First-principles data

hybrid DFT (HSE06) gives K₆O₂S (space group P-31m) (external pressure of 3 GPa) (remark: without LO-TO splitting) a top zone-centre optical mode of 340 cm⁻¹. DFT-LDA gives intermetallic Ru₂Cu₂Co (space group Immm) a computed electronic band gap of 0.0 eV. HSE03 gives TiTaSb (titanium tantalum antimonide) (space group I4/mmm) ([001], [110] shear strain component = +3.6%) an average DOS within approximately ±0.2 eV of the Fermi level of 0.462 states/eV per atom, an energy relative to the unstrained structure of 2.821 meV/atom and a shear stress τ of 1.306 GPa. WC predicts that aluminum nitride (space group P4₂/mnm) (ε_biax = +2% in the (110) plane) has a computed minimum direct energy gap of 3.579 eV. Experiment gives AlN (F-43m) a smallest direct gap of 5.93 eV (film, spectroscopic ellipsometry). r2SCAN+D3(BJ) predicts that YInGaAlN₄ (space group Pm) has a formation energy from the elements of -1.0 eV per atom. rVV10 gives Hf2SnS3Se3 (space group P3m1) (remark: doubtful: the gap is so narrow that the bands may be inverted) an average electron effective mass of 0.50 m0. PET-OMAD-S (machine-learned potential) gives intermetallic ZrPdSn (space group P6₃mc) (remark: without LO-TO splitting) a top zone-centre optical mode of 205 cm⁻¹. DFT (PBEsol) predicts that AgInC4N4 (space group P-43m) (at 6 GPa) has a min. optical phonon freq. at Γ (imag. as negative) of -106.5 cm⁻¹, a mean high-frequency relative permittivity of 2.563, a long-wavelength index of refraction (isotropic average) of 1.601 and a birefringence Δn (ne − no) of 0.000. rVV10 predicts that WMo₂STe₃Se₂ (space group Cm) (remark: doubtful) has an average electron effective mass of 0.66 m0. MS0 gives BaSrCuO₂Se (space group I4/mmm) (+1.5% (001) biaxial strain, out-of-plane dimension fixed) an average DOS within approximately ±0.4 eV of the Fermi level of 0.322 states/eV per atom. hybrid DFT (HSE06) predicts that BaAlCuAs2 (space group I-4m2) has an incompressibility of 60 GPa. DFT (r2SCAN) gives In₃Al₂P₂Sb₃ (space group R3m) a formation energy from the elements of -0.3 eV per atom.